PBEsol run on LiFeN (space group Pmn21), (100) surface, 4.3 Å film (remark: doubtful) finished: maximum local spin moment = 2.145 Bohr magnetons
PBEsol run on europium orthovanadate (EuVO₄) (space group I4₁/a) finished: maximum local spin moment = 6.065 Bohr magnetons
BEEF-vdW run on NiBi₂PtO₆ (space group R3) finished: maximum local spin moment = 1.481 Bohr magnetons
PBEsol+U run on copper niobate (CuNb₂O₆) (space group P1̄) (remark: not the ground state) finished: maximum local spin moment = 0.697 Bohr magnetons
N12-SX run on PbS2, (010) film, about 10 Å thick, with Mn for the outermost Pb finished: maximum local spin moment = 4.408 Bohr magnetons
LDA run on HoSI (space group Pmmn), sheet, 1 layer finished: maximum local spin moment = 3.979 Bohr magnetons
mBEEF run on CeAgGe (space group P6₃mc) finished: maximum local spin moment = 0.915 Bohr magnetons; vs experiment: ordered moment = 1.6 μB (for Ce, neutron powder diffraction)
PBEsol run on neodymium metaborate (NdB₃O₆) (space group C2/c), (1 0 0) surface, 7.9-Å-thick slab finished: maximum local spin moment = 2.903 Bohr magnetons